EuTa2O6 (Pnma, No. 62) by r2SCAN -> maximum local magnetic moment 6.62 μB, magnetization 0.00 T, energy change from FM to the most stable non-FM ordering -7 meV per magnetic atom
Cs7Ni2F11 (I4/mmm, No. 139) by r2SCAN+U -> maximum local magnetic moment 1.74 μB, magnetization 0.00 T, energy change from FM to the most stable non-FM ordering -41 meV per magnetic atom
vanadium(III) chloride (VCl3) (Fddd, No. 70) by r2SCAN+U+rVV10 -> maximum local magnetic moment 1.76 μB, magnetization 0.25 T, energy change from FM to the most stable non-FM ordering 1 meV per magnetic atom
FeNbTe3 (P21/m, No. 11) by r2SCAN+rVV10 -> maximum local magnetic moment 2.85 μB, magnetization 0.00 T, energy change from FM to the most stable non-FM ordering -82 meV per magnetic atom
Na2NiGaO4 (P-1, No. 2) by r2SCAN+U -> maximum local magnetic moment 1.01 μB, magnetization 0.00 T, energy change from FM to the most stable non-FM ordering -3 meV per magnetic atom
K2Ca2Ir2O9 (C2, No. 5) by r2SCAN -> maximum local magnetic moment 0.95 μB, magnetization 0.00 T
Ti2VS4 (C2/m) by r2SCAN+D4 -> maximum local magnetic moment 1.95 μB, magnetization 0.00 T, absolute spin polarisation at the Fermi level 0.0 %, energy change from FM to the most stable non-FM ordering -86 meV per magnetic atom
KBaMnFe3O7 (P63, No. 173) by r2SCAN+U -> maximum local magnetic moment 4.17 μB, magnetization 0.00 T, energy change from FM to the most stable non-FM ordering -237 meV per magnetic atom
TcCoB2 (Pnma, No. 62) by r2SCAN -> maximum local magnetic moment 0.53 μB, magnetization 0.00 T, absolute spin polarisation at the Fermi level 0.0 %, energy change from FM to the most stable non-FM ordering -12 meV per magnetic atom
manganese(II) chloride (MnCl2) (C2/m, No. 12) by PBE -> maximum local magnetic moment 4.32 μB, magnetization 0.00 T, energy change from FM to the most stable non-FM ordering -55 meV per magnetic atom
K2CoSe2 (Ibam, No. 72) by r2SCAN -> maximum local magnetic moment 2.30 μB, magnetization 0.00 T, energy change from FM to the most stable non-FM ordering -104 meV per magnetic atom
Mn2Fe2GeN5 (C2, No. 5) by r2SCAN -> maximum local magnetic moment 3.23 μB, magnetization 0.00 T, absolute spin polarisation at the Fermi level 0.0 %
Ba2TiReO6 (P4/mmm, No. 123) by r2SCAN+U -> maximum local magnetic moment 1.12 μB, energy change from FM to the most stable non-FM ordering -371 meV per magnetic atom
Cs2CuO2 (I4/mmm) by HSE06 -> maximum local magnetic moment 0.47 μB, magnetization 0.00 T, energy change from FM to the most stable non-FM ordering -1 meV per magnetic atom
cubic potassium cobalt fluoride by r2SCAN -> maximum local magnetic moment 2.58 μB, magnetization 0.00 T [observed: ordered moment 3.3 μB (perovskite, for Co)]
kagome Fe3Sn2 by PBE -> maximum local magnetic moment 2.15 μB, magnetization 0.88 T, absolute spin polarisation at the Fermi level 40 %, energy change from FM to the most stable non-FM ordering 17 meV per magnetic atom [observed: ordered moment 2.02 μB (rhombohedral, for Fe, 4.2 K), net moment 1.26 μB/atom (roughly, at 5 K, by magnetometry, on a single crystal)]
pyrophanite (manganese titanate) by r2SCAN -> maximum local magnetic moment 4.05 μB, magnetization 0.00 T, energy change from FM to the most stable non-FM ordering -46 meV per magnetic atom [observed: ordered moment 4.529 μB (for Mn, 5 K, neutron powder diffraction)]
NaRuTeO6 (R3) by r2SCAN -> maximum local magnetic moment 1.47 μB, magnetization 0.00 T, energy change from FM to the most stable non-FM ordering -33.6 meV per magnetic atom
W2FeNiB2 (Pmn21, No. 31) by r2SCAN -> maximum local magnetic moment 1.75 μB, magnetization 0.00 T, absolute spin polarisation at the Fermi level 0.0 %, energy change from FM to the most stable non-FM ordering -23 meV per magnetic atom
FeAl3O6 (Pna21, No. 33) by r2SCAN+U -> maximum local magnetic moment 3.89 μB, magnetization 0.00 T, energy change from FM to the most stable non-FM ordering -4 meV per magnetic atom
Cs4IrSbCl12 (P4/mmm, No. 123) by r2SCAN+rVV10 (remark: the magnetic order is undecided) -> maximum local magnetic moment 0.17 μB, magnetization 0.01 T, absolute spin polarisation at the Fermi level 55 %, energy change from FM to the most stable non-FM ordering 0.0 meV per magnetic atom
CoTiF8 (C2/m, No. 12) by r2SCAN+U -> maximum local magnetic moment 2.26 μB, magnetization 0.00 T, energy change from FM to the most stable non-FM ordering -10.4 meV per magnetic atom
Ce2Mn2Cu6Al9 (R-3m, No. 166) by r2SCAN -> maximum local magnetic moment 3.53 μB, magnetization 0.00 T, absolute spin polarisation at the Fermi level 0.0 %
MnFeO(AsO4) (C2/c, No. 15) by r2SCAN -> maximum local magnetic moment 4.05 μB, magnetization 0.00 T, absolute spin polarisation at the Fermi level 100 %, energy change from FM to the most stable non-FM ordering -91 meV per magnetic atom
CuMn2F6 (P21/c) by r2SCAN+U (remark: the magnetic order is undecided) -> maximum local magnetic moment 4.16 μB, magnetization 0.00 T, energy change from FM to the most stable non-FM ordering -54 meV per magnetic atom
CsPdF3 (P63/mmc, No. 194) by r2SCAN -> maximum local magnetic moment 1.31 μB, magnetization 0.09 T
Ti2TaO6 (P42/mnm, No. 136) by r2SCAN -> maximum local magnetic moment 0.34 μB, magnetization 0.12 T, absolute spin polarisation at the Fermi level 100 %, energy change from FM to the most stable non-FM ordering 4 meV per magnetic atom
Cr2V8O11 (P-1, No. 2) by r2SCAN+U -> maximum local magnetic moment 2.41 μB, magnetization 0.00 T, energy change from FM to the most stable non-FM ordering -262 meV per magnetic atom
Mn2FeNi (P4/mmm, No. 123) by r2SCAN -> maximum local magnetic moment 3.59 μB, magnetization 2.50 T, absolute spin polarisation at the Fermi level 51 %, energy change from FM to the most stable non-FM ordering 11 meV per magnetic atom
MnRuAl (P3m1, No. 156) by r2SCAN -> maximum local magnetic moment 3.50 μB, magnetization 0.05 T, absolute spin polarisation at the Fermi level 52 %, energy change from FM to the most stable non-FM ordering -149 meV per magnetic atom
sodium manganese dioxide (NaMnO2) (Cmmm, No. 65) by r2SCAN -> maximum local magnetic moment 3.23 μB, magnetization 0.00 T, energy change from FM to the most stable non-FM ordering -88 meV per magnetic atom [observed: NaMnO2 (C2/m): ordered moment 2.92 μB (for Mn, neutron powder diffraction)]
Gd3HgN (Pm-3m, No. 221) by r2SCAN -> maximum local magnetic moment 7.02 μB, magnetization 0.00 T, absolute spin polarisation at the Fermi level 0.0 %, energy change from FM to the most stable non-FM ordering -3 meV per magnetic atom